DFT results

crystal; space group; system; measured; theory; remark; result
PdAu₂Zn₆(100) surface; #12; 16.7 Å film; -; LDA; doubtful: it includes the strain energy of another functional's geometry; γ_surf 1.90 J m⁻²
Ca4MgSe5; R-3m; neutral Ca vacancy (site 1 of 2), 30-atom cell, from the pure elements; -; BEEF-vdW; doubtful: it includes the strain energy of another functional's geometry; formation energy E_f 6.35 eV
ZrPd₃(100) surface; #139; 7.9 Å film; -; r2SCAN; -; γ_surf 1.99 J m⁻²
CdGa₄Sb₄S(112̄0) surface; #160; 6.4 Å film; -; PBEsol; -; E_vac − E_VBM 4.80 eV
PtCu₂Al; #119; neutral Cu-on-Al antisite defect, 32-atom cell; -; r2SCAN+SOC; -; DOS near EF (about ±0.4 eV) 0.313 states/eV per atom
HfGeTe; -; (100) film, about 10 Å thick; -; vdW-DF3-opt2; -; WF 4.60 eV
Hg₂NbF₆; #162; neutral Nb-on-Hg antisite defect, 27-atom cell; -; r2SCAN; -; "mean radial displacement of the defect's first coordination shell (positive outward) -0.202 Å; max. displacement of host atoms 0.378 Å"
Zn2SiO5; Imm2; -; -; HSE06; -; "computed maximum gap around the Fermi energy 4.413 eV; computed energy gap between occupied and unoccupied states 4.413 eV"
UAuSb₂; #129; -; -; r2SCAN-L; -; "DOS near EF (about ±0.4 eV) 0.860 states/eV per atom; max. atomic spin moment ms 2.509 Bohr magnetons"
Ti3WAl2C2; P3m1; neutral W-on-Al antisite (next to 6 Al and 6 Ti), 32-atom cell; -; HSE06; -; DOS near EF (about ±0.4 eV) 0.333 states/eV per atom
Bi₂Sb₂STe₅; #8; -; -; rev-vdW-DF2; -; formation energy per atom -0.21 eV/atom
rutile stannic oxide; #136; -; band gap 3.6 eV (bulk); optB86b-vdW; -; "computed maximum gap around the Fermi energy 1.028 eV; computed energy gap between occupied and unoccupied states 1.028 eV"
ZrRu₂Si₂; #139; neutral Ru vacancy, 25-atom cell; -; PBEsol; -; DOS near EF (about ±0.4 eV) 0.489 states/eV per atom
MnCl₂Br₂; #2; Re replacing Mn, 1 in 6; -; DD-r2SCANH; -; "computed maximum gap around the Fermi energy 0.769 eV; computed energy gap between occupied and unoccupied states 0.769 eV; total spin moment ms of the cell 18 Bohr magnetons; max. atomic spin moment ms 3.527 Bohr magnetons"
Ba₂SrV₂O₈; #166; neutral native O interstitial, 26-atom cell; -; rSCAN; -; "computed maximum gap around the Fermi energy 2.208 eV; computed energy gap between occupied and unoccupied states 0.865 eV"
Sn₅HgSe₆; #12; -; -; BEEF-vdW; -; DOS near EF (about ±0.4 eV) 0.284 states/eV per atom
Ta₂NbMoSe₈; #44; neutral native Ta interstitial, 24-atom cell, from the pure elements; -; TM; doubtful: it includes the strain energy of another functional's geometry; formation energy E_f -0.79 eV
Mg₈NiB₃₁; #8; -; -; r2SCAN; -; "lattice constant a 11.29 Å; unit-cell edge length b 8.724 Å; c-axis lattice parameter 9.195 Å"
MgRh₂Pt; #123; Pd replacing Rh, 1 in 16; -; r2SCAN; -; DOS near EF (about ±0.4 eV) 0.756 states/eV per atom
Ta₂RuSi₂; #12; Ag replacing Ru, 1 in 6; -; r2SCAN; -; ΔE_sub 3.35 eV
Sr₅N₂S₂(100) surface; #12; 11.3 Å film; -; optB88-vdW; -; computed energy gap 0.94 eV
Mg₄Y₅Ag; #123; La replacing Y (site 3 of 3), 1 in 20; -; r2SCAN; -; "lattice constant a 3.781 Å; c-axis lattice parameter 18.90 Å; average of the 14 shortest interatomic distances from the doping site 3.513 Å; atomic volume change ΔΩ/Ω0 0.685 %"
LaSc₂Al₃(110) surface; #123; 4.9 Å film; -; LDA; -; DOS near EF (about ±0.2 eV) 0.805 states/eV per atom
HfPt2S3Se3; -; sheet; -; r2SCAN; doubtful; E_vac − E_VBM 5.85 eV
RbCaBrI2; P21/m; (010) surface, 4.6 Å film; -; HISS; -; computed minimum direct band gap 5.451 eV
Li2IrSi3; P63/mmc; -; Li2IrSi3 (phase not stated): band gap 0 eV (a metal, no gap); PBEsol; -; computed energy gap 0.00 eV
RbLiCl2; Cmcm; -; -; r2SCAN0; -; "computed maximum gap around the Fermi energy 7.655 eV; computed energy gap between occupied and unoccupied states 7.655 eV"
Mg₂TeS; #8; -; -; LDA; doubtful; hole conductivity effective mass (directional harmonic mean) 0.664 m_0
Pd2PtZn2O8; C2/m; -; -; r2SCAN; -; mean atomic volume 11.4 Å³/atom
CsAgF₃; #140; -; volume 17.94 Å³/atom (diffraction); r2SCAN; -; mean atomic volume 17.5 Å³/atom
K2PbW2O8; R-3m; -; -; PET-MAD-S 1.6 (machine-learned potential); -; mean atomic volume 16.8 Å³/atom
RbLiWO₄(100) surface; #82; 5.8 Å film; -; r2SCAN+D3(BJ); -; E_vac − E_VBM 6.97 eV